| crystal | symmetry | case | functional | bulk modulus [GPa] | experiment |
|---|---|---|---|---|---|
| monteponite (CdO) | - | - | MACE-MPA-0 (machine-learned potential) | 123 | bulk modulus 147 GPa (powder, high-pressure X-ray diffraction) |
| rhombohedral NiPt3Ti4Ge4 | R3m | - | PET-OMat-S (machine-learned potential) | 148 | - |
| cubic NiKCsF6 | F-43m | - | PBE | 16 | - |
| cubic CsGeI3 | Pm-3m | lattice fixed to that of CsSnI3 | AM05 | 9 | - |
| rhombohedral Sn2Te3Se | R-3m | - | PBEsol | 29 | - |
| rhombohedral GaBP2 | R3m | - | PBEsol | 111 | - |
| Ge-I | - | - | PBEsol | 69 | bulk modulus 77.2 GPa |
| tetragonal Zn2AuRe | P4/mmm | - | PET-OMat-S (machine-learned potential) | 152 | - |
| rhombohedral Sc4C3 | R-3m | - | PET-MAD-S 1.6 (machine-learned potential) | 114 | Sc4C3 (I-43d): bulk modulus 157 GPa |
| tetragonal SnGe3 | P-4m2 | - | SevenNet-l3i5 (machine-learned potential) | 56 | - |
| TiPtSi | F-43m | on the lattice of TiNiSi | PBE+SOC | 326 | - |
| tetragonal Al2InP2As | I-4m2 | - | PET-OMat-S (machine-learned potential) | 70 | - |
| rhombohedral BiNaO3 | R3c | - | MACE-MPA-0+D3(BJ) (machine-learned potential) | 100 | - |
| trigonal Ti2LuScO6 | P-3m1 | - | MACE-MPA-0 (machine-learned potential) | 178 | - |
| monoclinic ZrHfCo4Si4 | C2/m | - | MACE-MPA-0 (machine-learned potential) | 189 | - |
| rhombohedral Hg2SeTe | R3m | - | rev-vdW-DF2 | 39 | - |
| rhombohedral Si5Ge3Sn2 | R3m | - | LDA | 72 | - |
| monoclinic GeSi7 | Pm | - | PET-OMat-S (machine-learned potential) | 82 | - |
| orthorhombic Ni2PdCo | Pmm2 | - | EAM (force field) | 154 | - |
| orthorhombic AlAu2In3Sb6 | C222 | - | SevenNet-0 (machine-learned potential) | 46 | - |
| cubic Si3N4 | - | - | SevenNet-l3i5+D3(BJ) (machine-learned potential) | 366 | bulk modulus 300 GPa (cubic spinel, isentropic, Birch-Murnaghan fit to shock data, zero-pressure density assumed, shock Hugoniot measurement) |
| B2 CuPd | Pm-3m | - | PBEsol | 185 | - |
| rock-salt HfN | Fm-3m | - | PBEsol | 292 | bulk modulus 260 GPa |
| trigonal Li3CsS2 | P-3m1 | - | WC | 9 | - |
| ilmenite-type SnMgO3 | - | - | LDA | 164 | - |
| 2H-AlN | - | - | PBEsol | 201 | bulk modulus 205 GPa |
| trigonal BeZnSeTe | P3m1 | - | PBE | 56 | - |
| tetragonal ZnLiH2 | P4/mmm | - | PET-OMAD-S (machine-learned potential) | 49 | - |
| hexagonal AgLi2 | P6/mmm | - | PET-MAD-S 1.6 (machine-learned potential) | 33 | - |
| CuAu-ordered InCuS2 | P-4m2 | - | PET-OMAD-S (machine-learned potential) | 73 | InCuS2 (I-42d): bulk modulus 75 GPa |
| orthorhombic Al5P4As | Imm2 | - | PET-OMat-S+D3(BJ) (machine-learned potential) | 85 | - |
| ZrMoN2 | R-3m | - | MACE-MPA-0 (machine-learned potential) | 225 | - |